| Compound | Symmetry | System | Method | Remark | Result | lab value |
|---|---|---|---|---|---|---|
| BaNiAl4O8 | Imm2 | - | PBE+U | - | enthalpy of formation -3.01 eV atom⁻¹ | - |
| orthorhombic perovskite LaScO3 | - | - | HSE06 | - | calculated direct gap E_g,dir 5.894 eV | band gap 6.0 eV (onset of optical conductivity) |
| GeSi7 | Amm2 | on the lattice of SnSi7 | r2SCAN | - | lowest Γ-point phonon frequency excluding acoustic modes (imaginary reported as negative) 103.7 cm^-1 | - |
| TlPb3 | Fm-3m | - | PBE | doubtful | avg. Fermi velocity v_F 9.545 10⁵ m/s | - |
| Pd3Co5Si8 | Cm | +3% uniaxial strain along [100] | PBEsol | - | DOS within ~0.4 eV of E_F 0.357 states/eV per atom | - |
| MnFePdNi5 | P4/mmm, #123 | ε_biax = +1.6% in the (100) plane | PBEsol | - | unit-cell edge length c 7.192 Å; crystallographic density D_x 9.215 g/cc; mean NN distance 2.464 Å; shortest Mn nearest-neighbour distance 2.530 Å; largest Mn–ligand distance in the first coordination shell 2.634 Å; perpendicular strain ε_⊥ along the (100) normal -1.766 % | - |
| ordered Ga1.5Al0.5Se3 | R3, #146 | - | r2SCAN | - | cell volume per atom 21.3 Å3/atom | - |
| MoSn2Te6 | R-3, #148 | - | rev-vdW-DF2 | - | enthalpy of formation -0.11 eV atom⁻¹ | - |
| natrite (Na2CO3) | - | ε_biax = +1% in the (010) plane | GLLB-SC | - | CBM effective mass 0.67 mₑ | - |
| ScAl3O6 | Cm, #8 | - | PBE0 | - | calculated direct gap E_g,dir 7.082 eV | - |
| InGaO3 | Cm, #8 | ε_[010] = -0.75%, uniaxial | PBE0@PBE | - | calculated VBM–CBM gap 3.76 eV | unstrained InGaO3 (β-Ga2O3 type, C2/m): band gap 3.3 eV (approximate) |
| HgMn3Te4 | P-3m1, #164 | without spin polarization | PBE | - | calculated VBM–CBM gap 0.00 eV | - |
| BaSrOS | R3m, #160 | - | PBE | without LO-TO splitting | top zone-centre optical mode 298 cm^-1 | - |
| Al6PAs5 | Pm, #6 | ε_biax = -1.5% in the (001) plane | PBE | - | hole effective mass m_h* harmonically averaged over directions 0.266 mₑ | - |
| L10 PdFe | - | AFM stacking of FM (110) layers | PBEsol | - | crystallographic density D_x 10.23 g/cc; mean NN distance 2.616 Å | - |
| cubic Pb2ScTaO6 | Fm-3m | - | PBE | - | crystallographic density D_x 8.886 g/cc; mean NN distance 2.190 Å; lattice parameter along the a axis 8.195 Å; mean Sc-site bond distance (CN = 6) 2.097 Å | a = 8.136 Å (powder X-ray diffraction) |
| NaAg4Br5 | C2/m | +0.8% biaxial strain in the (001) plane | PBE | - | largest Ag–ligand distance in the first coordination shell 2.965 Å; perpendicular strain ε_⊥ along the (001) normal -0.929 % | - |
| RbSbF6 | R-3, #148 | - | LDA | doubtful | hole effective mass m_h* harmonically averaged over directions 4.765 mₑ | - |
| Mg2HgZnS4 | P4mm, #99 | - | optB88-vdW | - | calculated VBM–CBM gap 0.00 eV | - |
| Si | C2/m, #12 | +3.6% strain along [100], no Poisson relaxation | PBEsol | doubtful: the gap is so narrow that the bands may be inverted | hole effective mass m_h* harmonically averaged over directions 0.241 mₑ | unstrained Si (Fd-3m): hole mass 0.49 m_e (300 K) |
| Zr2WVN4 | Cm, #8 | - | r2SCAN+rVV10 | - | DOS within ~0.2 eV of E_F 0.392 states/eV per atom | - |
| CdPb5O6 | - | sheet, uniaxial strain of +1% in the sheet plane, transverse to the shortest primitive vector | PBEsol | doubtful | ionisation energy 4.57 eV | - |
| WHfSi2 | Pmc21, #26 | - | PBE | - | enthalpy of formation -0.31 eV atom⁻¹ | - |
| Nb2AlC MAX phase | P63/mmc | - | PET-MAD-S 1.6 (machine-learned potential) | without LO-TO splitting | top zone-centre optical mode 615 cm^-1 | - |
| Au2O3Br | R-3m, #166 | - | SevenNet-0 (machine-learned potential) | - | enthalpy of formation 0.04 eV atom⁻¹ | - |
| SnSb2S2Te2 | - | sheet, isotropic in-plane strain of +1% | PBEsol | - | CBM effective mass 0.29 mₑ | - |
| TaMn2 Laves phase | - | - | PBEsol | - | crystallographic density D_x 12.71 g/cc; mean NN distance 2.475 Å; lattice parameter along the a axis 4.747 Å; unit-cell edge length c 7.791 Å; mean Ta-site bond distance (CN = 16) 2.815 Å | a = 4.87, c = 7.96 Å (C14) |
| SiSe2 | I-42d | on the lattice of GeSe2 | PBE | - | calculated direct gap E_g,dir 2.438 eV | - |
| Al5NP4 | Imm2 | +1.6% uniaxial strain along [010], other dimensions held | PET-OMAD-S (machine-learned potential) | - | strain-induced change in total energy 2.714 meV/atom; longitudinal stress in uniaxial tension (+) or compression (−) 2.971 GPa | - |
| KAlSTe | Pmm2, #25 | under an applied pressure of 3 GPa | r2SCAN | - | calculated VBM–CBM gap 0.36 eV | - |
| MgSiAs2O8 | Amm2, #38 | ε_[010] = +2%, uniaxial | GW (G0W0 from PBE) | - | calculated direct gap E_g,dir 4.705 eV | - |
| Fe7Co | Im-3m, #229 | - | PET-OMat-S (machine-learned potential) | - | cell volume per atom 11.5 Å3/atom | - |